Calculated properties

compound & symmetry & case & theory & remark & result & measured \\
\hline
Al3PAsSb & Cm & +3% biaxial strain in the (001) plane & DFT-PBEsol & - & cell length a 13.93 Å; unit-cell parameter b 4.202 Å; cell length c 5.627 Å; crystal density 3.448 g cm⁻³; average distance from each atom to its closest neighbor 2.461 Å; shortest As nearest-neighbour distance 2.470 Å & - \\
hexagonal SiGe$_3$ & P$\bar{6}$m2, no. 187 & -1% uniaxial strain along [1-100] & DFT-PBEsol & - & cell length a 3.940 Å; cell length c 13.04 Å; crystal density 4.633 g cm⁻³; average distance from each atom to its closest neighbor 2.411 Å; shortest Ge nearest-neighbour distance 2.412 Å; first-shell Ge bond distance (max.) 2.470 Å & - \\
monoclinic Mn$_2$P$_2$O$_7$ & P2$_1$/c, no. 14 & - & DFT (LDA) & not the ground state & cell length a 4.504 Å; unit-cell parameter b 10.11 Å; cell length c 5.296 Å; crystal density 3.937 g cm⁻³; average distance from each atom to its closest neighbor 1.629 Å; conventional unit cell angle β 97.09 degrees & Mn2P2O7 (monoclinic, C2/m): density 3.71 g/cm³ (298 K) \\
tetragonal Sr$_2$HfTiO$_6$ & I4/m, no. 87 & - & DFT-PBEsol & - & cell length a 5.600 Å; cell length c 8.042 Å; crystal density 6.551 g cm⁻³; average distance from each atom to its closest neighbor 2.098 Å; shortest Ti nearest-neighbour distance 1.959 Å; first-shell Ti bond distance (max.) 1.964 Å & - \\
Mo2Ru2CN3 & P3m1 & at 8 GPa & DFT-r2SCAN & - & cell length a 2.874 Å; cell length c 11.27 Å; crystal density 9.226 g cm⁻³; average distance from each atom to its closest neighbor 2.042 Å; shortest C nearest-neighbour distance 2.038 Å; first-shell C bond distance (max.) 2.253 Å & - \\
monoclinic Cs$_2$Ge$_2$Cl$_3$Br$_3$ & Cm, no. 8 & +2.4% biaxial strain in the (001) plane & DFT (LDA) & - & cell length a 7.677 Å; unit-cell parameter b 7.657 Å; cell length c 10.50 Å; crystal density 4.076 g cm⁻³; average distance from each atom to its closest neighbor 2.751 Å; shortest Cs nearest-neighbour distance 3.674 Å & - \\
MnGe3S2Se2 & Imm2 & -3% biaxial strain in the (001) plane & DFT-PBE & - & cell length a 5.326 Å; unit-cell parameter b 5.359 Å; cell length c 11.09 Å; crystal density 5.191 g cm⁻³; average distance from each atom to its closest neighbor 2.593 Å; shortest Mn nearest-neighbour distance 2.494 Å & - \\
monoclinic VCl$_2$ & C2/m, no. 12 & - & rVV10 & - & cell length a 6.002 Å; unit-cell parameter b 3.645 Å; cell length c 5.779 Å; crystal density 3.203 g cm⁻³; average distance from each atom to its closest neighbor 2.484 Å; conventional unit cell angle β 91.72 degrees & VCl2 (P-3m1): density 3.09 g/cm³ (293 K) \\
orthorhombic EuGa$_2$Se$_4$ & Cccm, no. 66 & - & PBE+U & - & cell length a 6.351 Å; unit-cell parameter b 11.01 Å; cell length c 11.07 Å & - \\
orthorhombic Ta$_2$O$_5$ & Pmmn, no. 59 & +2.4% biaxial strain in the (001) plane & DFT-PBEsol & - & cell length a 3.937 Å; unit-cell parameter b 13.33 Å; cell length c 3.856 Å; crystal density 7.253 g cm⁻³; average distance from each atom to its closest neighbor 1.962 Å; shortest Ta nearest-neighbour distance 1.928 Å & unstrained Ta2O5 (phase not stated): density 8.2 g/cm³ (given as specific gravity) \\
trigonal GaAl$_3$N$_4$ & P3m1, no. 156 & - & DFT-PBEsol & - & cell length a 3.130 Å; cell length c 10.08 Å; crystal density 4.013 g cm⁻³; average distance from each atom to its closest neighbor 1.902 Å; shortest N nearest-neighbour distance 1.897 Å; first-shell N bond distance (max.) 1.964 Å & - \\
monoclinic LiSnV$_2$F$_9$ & C2/c, no. 15 & - & PBE+U & - & cell length a 7.726 Å; unit-cell parameter b 12.74 Å; cell length c 7.415 Å; conventional unit cell angle β 94.80 degrees & - \\
orthorhombic RbPCrO$_4$ & Pna2$_1$, no. 33 & - & PBE+U & - & cell length a 8.924 Å; unit-cell parameter b 9.532 Å; cell length c 5.379 Å & - \\
trigonal In$_2$Ga$_6$Se$_5$S$_3$ & P3m1, no. 156 & -2.25% biaxial strain in the (0001) plane & r²SCAN+D3(BJ) & - & cell length a 3.663 Å; cell length c 32.60 Å; crystal density 4.992 g cm⁻³; average distance from each atom to its closest neighbor 2.436 Å; shortest Ga nearest-neighbour distance 2.352 Å; first-shell Ga bond distance (max.) 2.608 Å & - \\
rhombohedral VNbCB & R3m, no. 160 & +2% uniaxial strain along [0001] & DFT-PBE & - & cell length a 3.094 Å; cell length c 15.50 Å; crystal density 6.465 g cm⁻³; average distance from each atom to its closest neighbor 2.168 Å; shortest C nearest-neighbour distance 2.137 Å; first-shell C bond distance (max.) 2.220 Å & - \\
orthorhombic HfTi$_3$O$_8$ & Cmmm, no. 65 & - & DFT-r2SCAN & - & cell length a 6.559 Å; unit-cell parameter b 6.604 Å; cell length c 6.057 Å; crystal density 5.697 g cm⁻³; average distance from each atom to its closest neighbor 1.967 Å; shortest Ti nearest-neighbour distance 1.946 Å & - \\
TiWSi4 & Amm2 & -2.4% biaxial strain in the (001) plane & DFT-r2SCAN & - & cell length a 3.757 Å; unit-cell parameter b 3.291 Å; cell length c 13.30 Å; crystal density 6.951 g cm⁻³; average distance from each atom to its closest neighbor 2.506 Å; shortest W nearest-neighbour distance 2.576 Å & - \\
WTeMo2O12 & Cm & -1% biaxial strain in the (001) plane & DFT-PBEsol & - & cell length a 10.59 Å; unit-cell parameter b 10.58 Å; cell length c 3.889 Å; crystal density 5.299 g cm⁻³; average distance from each atom to its closest neighbor 1.811 Å; shortest W nearest-neighbour distance 1.780 Å & - \\
tetragonal Be$_2$RuPt & P4/mmm, no. 123 & - & DFT-PBEsol & - & cell length a 2.772 Å; cell length c 5.619 Å; crystal density 12.08 g cm⁻³; average distance from each atom to its closest neighbor 2.398 Å; shortest Ru nearest-neighbour distance 2.384 Å; first-shell Ru bond distance (max.) 2.384 Å & - \\
rhombohedral Sb$_3$As & R$\bar{3}$m, no. 166 & +1.5% biaxial strain in the (0001) plane & DFT-PBE & - & cell length a 8.640 Å; cell length c 11.19 Å; crystal density 6.062 g cm⁻³; average distance from each atom to its closest neighbor 2.779 Å; shortest As nearest-neighbour distance 2.779 Å; first-shell As bond distance (max.) 2.779 Å & - \\
trigonal PtHgIn & P3m1, no. 156 & P3m1 order with 67% unlike pairs & DFT-r2SCAN & - & cell length a 4.589 Å; cell length c 10.96 Å; crystal density 12.72 g cm⁻³; average distance from each atom to its closest neighbor 2.766 Å & - \\
tetragonal NbH & I4/mmm, no. 139 & - & DFT-r2SCAN & - & cell length a 3.209 Å; cell length c 3.909 Å; crystal density 7.750 g cm⁻³; average distance from each atom to its closest neighbor 1.955 Å; shortest H nearest-neighbour distance 1.955 Å; first-shell H bond distance (max.) 1.955 Å & NbH (phase not stated): density 7.6 g/cm³ \\
K2SnO3 & Pnma & +4.5% biaxial strain in the (100) plane & DFT-PBEsol & - & cell length a 5.678 Å; unit-cell parameter b 10.80 Å; cell length c 7.288 Å; crystal density 3.639 g cm⁻³; average distance from each atom to its closest neighbor 2.267 Å; shortest K nearest-neighbour distance 2.768 Å & K2SnO3 (Pnma): a = 5.74, b = 10.34, c = 7.14 Å (diffraction, on the paper's own axes); unstrained K2SnO3 (Pnma): density 3.83 g/cm³ (X-ray density, X-ray diffraction) \\
orthorhombic W$_3$Mn$_3$B$_4$ & Amm2, no. 38 & - & DFT-PBEsol & - & cell length a 3.142 Å; unit-cell parameter b 8.032 Å; cell length c 7.915 Å; crystal density 12.63 g cm⁻³; average distance from each atom to its closest neighbor 2.090 Å; shortest W nearest-neighbour distance 2.299 Å & - \\
Rb3NaMg4F12 & Im-3m & +1.5% biaxial strain in the (111) plane & DFT-PBE & - & cell length a 8.232 Å; crystal density 3.600 g cm⁻³; average distance from each atom to its closest neighbor 2.221 Å; shortest Na nearest-neighbour distance 2.838 Å; first-shell Na bond distance (max.) 2.902 Å; strain along the (111) plane normal -0.925 % & - \\
rhombohedral Mg$_2$Cd$_2$Zn$_3$O$_7$ & R3m, no. 160 & - & DFT-PBE & - & cell length a 3.348 Å; cell length c 58.68 Å; crystal density 5.085 g cm⁻³; average distance from each atom to its closest neighbor 2.017 Å; shortest Zn nearest-neighbour distance 1.969 Å; first-shell Zn bond distance (max.) 2.042 Å & - \\
hexagonal WRh$_3$ & P6$_3$/mmc, no. 194 & +2% biaxial strain in the (0001) plane & DFT-PBE & - & cell length a 5.615 Å; cell length c 4.314 Å; crystal density 13.89 g cm⁻³; average distance from each atom to its closest neighbor 2.693 Å; shortest W nearest-neighbour distance 2.693 Å; first-shell W bond distance (max.) 2.807 Å & unstrained WRh3 (MgCd3 type, P63/mmc): a = 5.453, c = 4.35 Å (ordered by annealing at 1200 C, X-ray diffraction) \\
TaCoAl10 & R-3 & -1.6% biaxial strain in the (0001) plane & DFT-PBEsol & - & cell length a 4.831 Å; cell length c 26.37 Å; crystal density 4.764 g cm⁻³; average distance from each atom to its closest neighbor 2.678 Å; shortest Ta nearest-neighbour distance 2.770 Å; first-shell Ta bond distance (max.) 2.789 Å & - \\
orthorhombic Li$_2$Sr$_2$CTe & Pmn2$_1$, no. 31 & +0.8% uniaxial strain along [100] & DFT-PBEsol & - & cell length a 4.143 Å; unit-cell parameter b 7.507 Å; cell length c 8.412 Å; crystal density 4.173 g cm⁻³; average distance from each atom to its closest neighbor 2.528 Å; shortest Te nearest-neighbour distance 2.780 Å & - \\
monoclinic FeZrVO$_6$ & C2/m, no. 12 & - & PBE+U & - & cell length a 17.32 Å; unit-cell parameter b 3.379 Å; cell length c 10.11 Å; conventional unit cell angle β 108.7 degrees & - \\
orthorhombic Ni$_2$Sb$_3$O$_7$ & Cmc2$_1$, no. 36 & - & PBE+U & - & cell length a 19.18 Å; unit-cell parameter b 5.705 Å; cell length c 5.883 Å & - \\
Tm3NiB4 & Immm & - & DFT-PBE & - & cell length a 3.813 Å; unit-cell parameter b 4.820 Å; cell length c 12.97 Å & - \\